- Ag5PSe4Br2 in No. 38: HSE06 computed minimum vertical gap between the valence and conduction bands 1.97 eV, computed band-gap energy (incl. SOC) 1.85 eV
- Rb2ZnSiTe4 in I-42m: HSE06 computed minimum vertical gap between the valence and conduction bands 2.01 eV, computed band-gap energy (incl. SOC) 1.50 eV, computed Eg^dir (with SOC) 1.98 eV
- scheelite-type strontium chromate(VI): GW (G0W0@r²SCAN) computed minimum vertical gap between the valence and conduction bands 4.83 eV, Z(VBM) 0.74, spectral weight of the quasiparticle peak at the CBM 0.74, computed band-gap energy (incl. SOC) 4.76 eV, computed Eg^dir (with SOC) 4.83 eV [measured: SrCrO4 (P21/c): band gap 2.44 eV (powder, UV-visible diffuse reflectance)]
- KHS2O7 (potassium hydrogen pyrosulfate) in No. 14: HSE06 computed minimum vertical gap between the valence and conduction bands 7.60 eV, computed band-gap energy (incl. SOC) 7.58 eV